Computed values

vdW-DF2 gives trigonal TlPtPO6 (P312, trigonal) (at the lattice parameters of TlPtAsO6) a density of states within about 0.2 eV of the Fermi energy of 0.188 states/eV per atom.
HSE12s gives tetragonal Cs2ScI5 (P4/mmm, tetragonal) (remark: doubtful) an orientationally averaged effective hole mass (harmonic average) of 0.920 m0.
HSE06 gives In5Al2As3Sb4 (R3m) (on the lattice of Ga5Al2As3Sb4) a calculated lowest direct bandgap of 0.538 eV.
HSE06 predicts that cubic Mo3Fe (Pm-3n, cubic) has a lowest optical phonon frequency at Γ (imaginary shown as negative) of 135.3 1/cm.
MACE-MPA-0 (machine-learned potential) gives tetragonal HfZrCoSi2 (I-4m2, tetragonal) a lowest optical phonon frequency at Γ (imaginary shown as negative) of 92.16 1/cm.
r2SCAN predicts that orthorhombic ScGeNO2 (Imma, orthorhombic) has an a-axis length of 5.203 Å, a cell length b of 7.365 Å, a c lattice constant of 5.246 Å, a calculated density of 5.405 g cm⁻³ and a mean nearest-neighbour distance of 1.955 Å.
PBEsol gives Nb5Ir7 (Pmm2) (+1.2% biaxial strain in the (001) plane) a density of states within about 0.4 eV of the Fermi energy of 0.828 states/eV per atom, a ΔE vs. the undeformed cell of 6.912 meV atom⁻¹ and an average of the two in-plane principal stresses (tension taken as positive) of 6.004 GPa.
HSE06 predicts that hexagonal HfZnGa (P63/mmc, hexagonal) (at the lattice parameters of TiZnGa) has a density of states within about 0.2 eV of the Fermi energy of 0.250 states/eV per atom.
rev-vdW-DF2 predicts that tetragonal TaRh2Al (P4/mmm, tetragonal) (uniaxial [110] strain of -2%) has a density of states within about 0.2 eV of the Fermi energy of 0.503 states/eV per atom, an average v_F of 5.965 10⁵ m/s, a ΔE vs. the undeformed cell of 4.203 meV atom⁻¹ and a σ_uniaxial (tensile > 0) of -4.562 GPa.
AM05 predicts that cubic VFe2Al (Fm-3m, cubic) has a calculated energy band gap of 0.0 eV.
r2SCAN predicts that orthorhombic PtPdHgIn (Pmmm, orthorhombic) (at 8 gigapascals) has an atomic volume of 17 Å3/atom.
r2SCAN gives orthorhombic Mn3B4 (Immm, orthorhombic) (at 16 gigapascals) an atomic volume of 8 Å3/atom. As measured, Mn3B4 (Immm) at ambient pressure has a volume of 8.24 Å³/atom (diffraction).
LDA predicts that Sc3Sn (Pm-3m) (on the lattice of Ti3Sn) has a C44 of 95.38 GPa, a ν (Hill average) of 0.324, a longitudinal wave speed c_L in a polycrystal of 6.336 km s⁻¹, an isotropic aggregate V_S of 3.232 km s⁻¹ and a θ_D^el of 420.6 K.
r2SCAN predicts that orthorhombic BeHg2SSe2 (Cmc21, orthorhombic) (remark: without LO-TO splitting) has a highest-frequency Γ mode without LO–TO splitting of 520 1/cm.
HSE06 predicts that Cs2PdF3Cl (Amm2) has a calculated lowest direct bandgap of 3.911 eV.
TM gives tetragonal CeMnCuGe2 (I-4m2, tetragonal) a total magnetic moment per atom of 0.8 μB/atom.
PBEsol predicts that tetragonal TaPt2Ni (I-4m2, tetragonal) (remark: without LO-TO splitting) has a highest-frequency Γ mode without LO–TO splitting of 203 1/cm.
MACE-MPA-0 (machine-learned potential) gives monoclinic Cs2KHS2O8 (C2/m, monoclinic) a shear modulus (VRH average) of 8.49 GPa, a Young's modulus (Voigt–Reuss–Hill average) of 22.26 GPa, a ν (Hill average) of 0.311, a longitudinal wave speed c_L in a polycrystal of 3.077 km s⁻¹, an isotropic aggregate V_S of 1.610 km s⁻¹ and a θ_D^el of 204.5 K.
rev-vdW-DF2 gives monoclinic VMo2PtS8 (P2/m, monoclinic) a density of states within about 0.4 eV of the Fermi energy of 0.506 states/eV per atom, a spin polarization ratio near the Fermi energy of 31.72 % and a max. atomic spin moment m_s of 1.097 μ_B.
PBEsol gives tetragonal LiIn5S4Se4 (P-42m, tetragonal) (+2% strain along the [110] axis, no transverse cell relaxation) a ΔE vs. the undeformed cell of 1.795 meV atom⁻¹ and a σ_uniaxial (tensile > 0) of 1.357 GPa.
PET-MAD-S 1.6 (machine-learned potential) gives rhombohedral Y3Pd2Al7 (R-3m, rhombohedral) (remark: without LO-TO splitting) a highest-frequency Γ mode without LO–TO splitting of 393 1/cm.
rev-vdW-DF2 gives monoclinic TaPtSe4 (P2/m, monoclinic) a formation energy per atom of -0.5 eV/atom.
SevenNet-l3i5 (machine-learned potential) gives orthorhombic CdCoF5 (Immm, orthorhombic) a lowest optical phonon frequency at Γ (imaginary shown as negative) of 49.03 1/cm.
LDA gives triclinic C6H8In2O4 (P-1, triclinic) (remark: doubtful: it includes the strain energy of another functional's geometry) a formation energy per atom of -0.6 eV/atom.
r2SCAN gives rhombohedral Pb3HgSe2Te2 (R-3m, rhombohedral) a formation energy per atom of -0.4 eV/atom.
vdW-DF-cx predicts that C2H3P (Cmc21) (on the lattice of C2H3As) has an orientationally averaged effective hole mass (harmonic average) of 2.349 m0.
vdW-DF2 predicts that tetragonal Ba3In2O6 (I4/mmm, tetragonal) (ε_biax = -2.4% in the (001) plane) has a calculated energy band gap of 0.8 eV. Experimentally, unstrained Ba3In2O6 (tetragonal, I4/mmm) has a band gap of 2.8 eV (powder).
PBEsol predicts that L12 CoPt3 has an incompressibility of 266 GPa.
PBEsol predicts that orthorhombic Ta3NbW2Ag2 (Pmm2, orthorhombic) has an atomic volume of 17 Å3/atom.
HSE06 predicts that monoclinic Sr2W3O8 (C2/m, monoclinic) (remark: doubtful: a missing or small moment may come from starting with too little spin, or none) has a calculated energy band gap of 0.0 eV.
r2SCAN predicts that orthorhombic tridymite (SiO2) (C2221, orthorhombic) (uniaxial [100] strain of +1%) (remark: doubtful) has an orientationally averaged effective hole mass (harmonic average) of 2.297 m0.
N12 gives SC16 GaAs (Pa-3, cubic) (uniaxial [111] strain of -1.5%) an atomic volume of 20 Å3/atom. In the lab, unstrained GaAs (F-43m) shows a volume of 22.59 Å³/atom (diffraction).